Simulation summary

[r²SCAN+rVV10] NaF·3H2O (space group Cm): average volume per atom = 8.0 Å3/atom
[DFT-r2SCAN] Ir6TiHfB (space group P4/nmm): average volume per atom = 14.1 Å3/atom
[DFT-r2SCAN] AlSi2P5 (space group Cm): average volume per atom = 16.9 Å3/atom
[DFT-r2SCAN] AlIrNiMn (space group F-43m): average volume per atom = 13.1 Å3/atom
[DFT-r2SCAN] LaRh3Si2 (space group P6/mmm): average volume per atom = 16.6 Å3/atom
[r²SCAN+U] VCo3Li2O8 (space group R-3m): average volume per atom = 9.2 Å3/atom
[DFT-PBE] Ru4BaSi2B2 (space group P-4): average volume per atom = 15.7 Å3/atom
[r²SCAN+U] h-MnSmO3: average volume per atom = 13.2 Å3/atom [experiment: MnSmO3 (Pnma): volume 11.75 Å³/atom (diffraction)]
[DFT-r2SCAN] MnPdAu (space group I4mm): average volume per atom = 15.9 Å3/atom
[r²SCAN+rVV10] TiFe2BeP (space group P4/nmm): average volume per atom = 11.6 Å3/atom
[r²SCAN+rVV10] CaSiAs2 (space group I-42d): average volume per atom = 23.7 Å3/atom
[r²SCAN+rVV10] Pb7Hg3S10 (space group R3m): average volume per atom = 26.5 Å3/atom